DFT results

* Sn2Si2CGe3 (Pmm2): DFT-PBEsol volume per atom 21.2 Å³/atom
* In<sub>3</sub>GaP<sub>3</sub>As (Cm, monoclinic): DFT-r2SCAN volume per atom 24.9 Å³/atom
* HfTiIr<sub>6</sub> (Fm-3m, cubic): MS-PBEl volume per atom 14.6 Å³/atom
* Ti<sub>3</sub>RuCN<sub>3</sub> (Pmm2, orthorhombic): SevenNet-l3i5 (machine-learned potential) volume per atom 9.9 Å³/atom
* La2W4SiGe3C2 (I4mm), -0.8% uniaxial strain along [110]: DFT-HSE06 volume per atom 16.6 Å³/atom
* Ti<sub>3</sub>NbMoSi<sub>3</sub> (P4mm, tetragonal): HSE12s volume per atom 15.2 Å³/atom
* AlB2-type lutetium diboride: r²SCAN+SOC volume per atom 11.1 Å³/atom; vs measured: volume 11.26 Å³/atom (diffraction)
* K<sub>2</sub>PCl<sub>5</sub> (I4mm, tetragonal): mBEEF volume per atom 28.8 Å³/atom
* CdCN<sub>2</sub> (cadmium cyanamide) (R-3m, rhombohedral): vdW-DF2 volume per atom 14.4 Å³/atom; vs measured: volume 13.10 Å³/atom (diffraction)
* GaBNP (P3m1): PET-MAD-S 1.6 (machine-learned potential) volume per atom 11.8 Å³/atom
* RbMoF<sub>6</sub> (R-3, rhombohedral): DFT-r2SCAN volume per atom 16.0 Å³/atom
* HP-bismuth oxide, (10-10)-plane biaxial strain: -1.6%: DFT (LDA) volume per atom 14.9 Å³/atom; vs measured: unstrained Bi2O3 (P-421c): volume 16.91 Å³/atom (diffraction)